Calculated properties

When InAl2NAs2 (space group I-4m2) is calculated with PET-OMat-S (machine-learned potential), the elastic constant C<sub>44</sub> is 41.95 GPa.

When MgZnTe<sub>2</sub> (space group Cm) is calculated with r2SCAN, the atomic volume is 31.1 A^3/atom.

We ran PBE on MgZnO<sub>2</sub> (space group R-3m) (ε<sub>biax</sub> = +2% in the (0001) plane) and found that its atomic volume is 10.2 A^3/atom.

When Fe<sub>13</sub>Co<sub>3</sub> (space group P4/mmm) is calculated with PBEsol, the formation enthalpy is -0.01 eV per atom.

We ran PBE+D3 on luzonite-type In<sub>3</sub>GaAs<sub>4</sub> (space group P-43m) (ε<sub>biax</sub> = +1.5% in the (001) plane) and found that its atomic volume is 27.8 A^3/atom.

When NbMoN<sub>2</sub> (space group P3m1) (pressure: 2 GPa) is calculated with PBE, the atomic volume is 12.6 A^3/atom.

We ran PBEsol on aluminium vanadate (space group P-42<sub>1</sub>m) (pressure: 8 GPa) and found that its volume change is -4.343 %.

We ran rSCAN on BiAlO3 (space group R32) and found that its computed electronic band gap is 1.56 eV.

We ran LAK on Pb<sub>3</sub>Si (space group P3m1) and found that its mean density of states in a window of roughly ±0.2 eV centred on E<sub>F</sub> is 0.345 states/eV per atom.

When CuPt-ordered InGaSb<sub>2</sub> (ε<sub>biax</sub> = -1.5% in the (0001) plane) is calculated with PET-OMat-S (machine-learned potential), the atomic volume is 32.6 A^3/atom.

When CaSrTi2O6 (space group Fm-3m) is calculated with SevenNet-0 (machine-learned potential), the VRH shear modulus G is 98.99 GPa, the E<sub>VRH</sub> is 249.1 GPa, the elastic constant C<sub>11</sub> is 313.0 GPa, the elastic constant C<sub>12</sub> is 101.3 GPa, the elastic constant C<sub>44</sub> is 94.66 GPa and the Poisson's ratio ν<sub>H</sub> in the Hill approximation is 0.258.

When hexagonal diamond silicon (space group P6<sub>3</sub>/mmc) is calculated with GFN1-xTB (tight binding), the atomic volume is 22.0 A^3/atom. In the lab, Si (Fd-3m) shows a volume of 20.02 Å³/atom (diffraction).

We ran HSE06@PBE on BaTeF6 (space group Fdd2) (+2% uniaxial strain along [010], other dimensions held) and found that its computed minimum direct band gap is 7.192 eV.

We ran LDA on ZrWC (space group P3m1) and found that its mean density of states in a window of roughly ±0.2 eV centred on E<sub>F</sub> is 0.588 states/eV per atom and its average electron speed at the Fermi level is 2.051 10⁵ m/s.

When normal spinel magnesium orthotitanate is calculated with PBEsol, the incompressibility is 160 GPa. Measurements on Mg2TiO4 (Fd-3m) find a bulk modulus of 166 GPa (cubic inverse spinel, powder, 300 K, high-pressure XRD).

When CuF (space group I4/mmm) is calculated with SevenNet-l3i5 (machine-learned potential), the formation enthalpy is -0.95 eV per atom.